L12 AuCu₃ (Pm3̄m), +2% strain applied along the [001] axis by AM05 => D(E) averaged from about 0.2 eV below to about 0.2 eV above E_F 0.290 states/eV per atom, average electron speed at the Fermi level 8.685 10⁵ m/s, energy relative to the unstrained structure 0.998 meV/atom, applied uniaxial stress (σ > 0 for tension) 1.777 GPa
wurtzite AlN, +0.5% biaxial strain parallel to (0001) by HSE06@PBE => computed bandgap energy 5.43 eV; vs experiment: unstrained AlN (wurtzite, P63mc): band gap = 6.2 eV (298 K)
Sr2HfNbO6 (P4/mmm) by SevenNet-0 (machine-learned potential) => incompressibility 161 GPa
α-NaS (P6̄2m), (0001) in-plane biaxial strain of +2%, no out-of-plane cell relaxation by PBE => computed bandgap energy 0.93 eV
CuAu-ordered GaAlN₂, +2% biaxial strain parallel to (001) by vdW-DF => energy relative to the unstrained structure 6.997 meV/atom, ⟨σ_∥⟩ (tension positive) 4.668 GPa
NaLaTi₂O₆ (P4/mmm) by PBEsol => lowest Γ-point phonon frequency excluding acoustic modes (imaginary reported as negative) 35.29 cm⁻¹
Ca3AsSb (Pmm2) by PBE (remark: without LO-TO splitting) => highest Γ-point phonon frequency 233 cm⁻¹
Cu8O3S (P-42m), -1% uniaxial strain along [110] by PBEsol => hole effective mass m_h* harmonically averaged over directions 0.338 m_0, energy relative to the unstrained structure -0.016 meV/atom, applied uniaxial stress (σ > 0 for tension) 0.039 GPa
RuOs (Cmmm) by optB88-vdW => net spin moment 0.44 μ_B/atom
Hf₃ZrO₈ (Amm2), +2.25% shear, axes [010] and [100] by PBE (remark: doubtful) => hole effective mass m_h* harmonically averaged over directions 1.255 m_0
CaSnO3 (P4mm) by PBE0@PBE => computed bandgap energy 4.28 eV; vs experiment: CaSnO3 (orthorhombic perovskite): band gap = 4.4 eV
HfRh₃ (Pm3̄m) by PBEsol (remark: without LO-TO splitting) => highest Γ-point phonon frequency 212 cm⁻¹
PbGe3 (R3m) by LAK => cell volume per atom 29.3 Å3/atom
MgZnGe₂O₆ (R3) by MACE-MPA-0 (machine-learned potential) => formation energy -2.00 eV/atom
HfCrN₂ (Imm2) by PET-OMat-S (machine-learned potential) (remark: without LO-TO splitting) => highest Γ-point phonon frequency 647 cm⁻¹
Ti4Nb3Al9 (P4/mmm), -3% biaxial strain in the (001) plane by PBEsol (remark: doubtful) => energy relative to the unstrained structure 22.04 meV/atom
Nb5C6 (P63/mcm) by PET-OMat-S (machine-learned potential) => cell volume per atom 12.2 Å3/atom
Rb₄KFe₃O₆ (I4̄2d) by PBE+U => lattice constant a 8.767 angstrom, lattice constant c 14.92 angstrom
BaAl2RuO6 (P21/m) by MACE-MPA-0 (machine-learned potential) => formation energy -2.33 eV/atom
GeSi2O6 (C222), at 2 GPa by HSE06@PBE => computed bandgap energy 6.51 eV
Ga₄PAs₃ (I4̄2m) by r2SCAN => density ρ 5.027 g/cm³, average nearest-neighbour interatomic distance 2.402 angstrom, lattice constant a 5.610 angstrom, lattice constant c 11.22 angstrom, avg. NN distance at the Ga site (4 neighbors) 2.430 angstrom
SnSi4C5 (P3m1), -1% uniaxial strain along [1-100] by optB88-vdW => computed bandgap energy 0.71 eV
In2PAs (I-42d), +0.8% biaxial strain in the (100) plane by PBEsol => energy relative to the unstrained structure 0.832 meV/atom, ⟨σ_∥⟩ (tension positive) 0.614 GPa
NbVO₅ (Cm), at a pressure of 8 GPa by PBEsol => cell volume per atom 12.3 Å3/atom
Ge₃Si₃N₈ (P6̄), +2% biaxial strain parallel to (0001) by PBE+D3 => cell volume per atom 11.9 Å3/atom
C49 ZrSi₂, (001) in-plane biaxial strain of +1%, no out-of-plane cell relaxation by PBEsol => average nearest-neighbour interatomic distance 2.578 angstrom, shortest Si–X distance (X in the first shell) 2.415 angstrom, maximum first-shell bond length around silicon 2.982 angstrom
GaAlNSb (Pmm2) by PBEsol => density ρ 5.312 g/cm³, average nearest-neighbour interatomic distance 2.134 angstrom, lattice constant a 3.257 angstrom, lattice parameter b 3.946 angstrom, lattice constant c 5.654 angstrom, avg. NN distance at the Sb site (4 neighbors) 2.687 angstrom
α-BiB₃O₆, +2.25% biaxial strain parallel to (100) by PBE => lattice strain perpendicular to the (100) planes -1.300 %
PdPtTe₂ (Pmmm) by SCAN => D(E) averaged from about 0.2 eV below to about 0.2 eV above E_F 0.168 states/eV per atom, average electron speed at the Fermi level 5.514 10⁵ m/s
Y2O3 (P21/m) by PBE0@PBE => computed bandgap energy 5.31 eV; vs experiment: Y2O3 (cubic, Ia-3): band gap = 5.6 eV
RuPtNi2Al8 (C2) by PBEsol => computed bandgap energy 0.00 eV
rhombohedral BaTiO₃ by PBEsol => lattice constant a 5.650 angstrom, lattice constant c 6.941 angstrom, density ρ 6.054 g/cm³, average nearest-neighbour interatomic distance 2.067 angstrom, shortest Ba–X distance (X in the first shell) 2.769 angstrom, maximum first-shell bond length around barium 2.894 angstrom; vs experiment: a = 5.655, c = 6.953 Å (diffraction); BaTiO3 (P4mm): density = 6.04 g/cm³